MgO8S2Sr (space group R-3) was studied in GW (G0W0 from HSE06), where its theoretical VBM–CBM gap equals 9.77 eV. Within SG4, Au3Pt (space group C2/m) (biaxial ε∥ = -1.2%, (001) plane) is found to have an average volume per atom of 16.3 Å³ per atom. CdN2Si (space group I-42d) was studied in SOGGA (remark: without LO-TO splitting), where its highest optical phonon frequency at Γ equals 901 cm⁻¹. PdTi8 (space group I4/mmm) was studied in DFT-HSE06, where its formation energy per atom equals -0.03 eV/atom. GeNi2O6 (space group C2/m) was studied in r2SCAN+rVV10, where its average volume per atom equals 10.0 Å³ per atom. Mg3NSb (space group Pm-3m) was studied in B3PW91, where its theoretical VBM–CBM gap equals 1.86 eV. Measurements on Mg3NSb (Pm-3m) find a smallest direct gap of 1.3 eV (film, 295 K, optical absorption onset). Within vdW-DF3-opt1, InO8Sc3Sr2 (space group Cm) is found to have an average volume per atom of 12.7 Å³ per atom. Within DFT-PBEsol, Ta2TiW (space group P4/mmm) (lattice fixed to that of TiTa2Cr) (remark: without LO-TO splitting) is found to have a highest optical phonon frequency at Γ of 270 cm⁻¹.